Computed values

CuGaGe in F-43m; DFT-HSE06; volume 17 Å³/atom
RbCaSbI<sub>6</sub> in P312, +0.75% (0001) biaxial strain; DFT-r2SCAN; volume 49 Å³/atom
ordered RuSi<sub>0.5</sub>Ge<sub>1.5</sub> in P3m1; PET-OMat-S (machine-learned potential); volume 17 Å³/atom
ordered Sn<sub>0.2</sub>Ge<sub>0.8</sub> in Imma; GFN1-xTB (tight binding); volume 26 Å³/atom
Hf3PtCu2 in P4/mmm; r2SCAN+SOC; volume 17 Å³/atom
HfAg<sub>2</sub>In in P2/m; BEEF-vdW; volume 21 Å³/atom
In5P3As2 in Imm2; vdW-DF3-opt2; volume 27 Å³/atom
AgMnInTe<sub>3</sub> in P1, -3% (100) biaxial strain; PET-OMat-S (machine-learned potential); volume 33 Å³/atom
La3Au3Bi2SbH3 in R3; r2SCAN+D3(BJ)-ATM+SOC; volume 21 Å³/atom
ZrWCoSi<sub>2</sub> in I-4m2; r2SCAN+rVV10; volume 15 Å³/atom
MgTlO<sub>6</sub>I in P312, at 4 GPa; DFT (LDA); volume 11 Å³/atom
bronze-phase TiO<sub>2</sub>, uniaxial strain ∥ [010]: -0.5%; Buckingham (force field); volume 12 Å³/atom; vs observed: unstrained TiO2 (P42/mnm): volume = 10.39 Å³/atom (diffraction)
Li<sub>5</sub>Cu in P4/mmm; DFT-HSE06; volume 18 Å³/atom
ordered Mg<sub>0.2</sub>Cd<sub>0.6</sub>Hg<sub>0.2</sub>S in R3m; DFT-PBEsol; volume 24 Å³/atom
Ta<sub>2</sub>IrCo<sub>3</sub> in R-3m; PET-OMat-S (machine-learned potential); volume 14 Å³/atom
V<sub>4</sub>CuGa in Cmmm; MACE-MPA-0 (machine-learned potential); volume 14 Å³/atom